DFT results

| Crystal | Symmetry | System | Functional | Remark | Mean atomic volume [Å³ per atom] | measured |
|---|---|---|---|---|---|---|
| Mo3S4 | R-3 | under 3 GPa | PET-MAD-S 1.6 (machine-learned potential) | - | 18.5 | Mo3S4 (R-3) at ambient pressure: volume = 18.99 Å³/atom (diffraction) |
| SrGe2Sb2 | R-3m | - | MACE-MPA-0 (machine-learned potential) | - | 29.4 | - |
| Al4PAsSb2 | Cm | +3% uniaxial strain parallel to [001] | MACE-MPA-0 (machine-learned potential) | - | 25.8 | - |
| UAsTe | I4/mmm | - | DFT (r2SCAN) | - | 26.1 | volume = 24.74 Å³/atom (diffraction) |
| Si5C3 | P-4m2 | under 6 GPa | N12 | - | 10.8 | - |
| In2AlBN4 | Pm | - | DFT-PBEsol | - | 11.4 | - |
| InGa2TeSe2 | P3m1 | under 1 GPa | r2SCAN+D3(BJ) | - | 27.1 | - |
| ZnInPO | Pmc21 | -1.5% uniaxial strain along [100] | CHGNet 0.3.0 (machine-learned potential) | doubtful: it relaxed to a cell whose proportions differ from the given one's by over 8% | 18.5 | - |
| CaSnS2 | P4/nmm | Pmn2₁ symmetry before optimization | PET-OMat-S (machine-learned potential) | - | 24.4 | - |
| CoGeNi2Si4 | Pmm2 | - | DFT-PBEsol | - | 12.7 | - |
| NbCoGe | Pnma | +0.75% uniaxial strain parallel to [001] | PET-MAD-S 1.6 (machine-learned potential) | - | 14.0 | - |
| Li2MoS4 | I-42m | - | vdW-DF2 | - | 25.9 | - |
| WAs | Cmcm | (001) biaxial strain, ε = -3% | PET-OMAD-S (machine-learned potential) | - | 15.2 | - |
| Sc4AsTeSeS | P2/m | - | DFT (r2SCAN) | - | 20.9 | - |
| W18O49 | P2/m | +0.75% biaxial strain in the (001) plane | r2SCAN+SOC | - | 13.3 | unstrained W18O49 (P2/m): volume = 13.13 Å³/atom (diffraction) |
| ordered GeSe0.6Te0.4 | C2/m | under 1.5 GPa | DFT-PBEsol | - | 22.6 | - |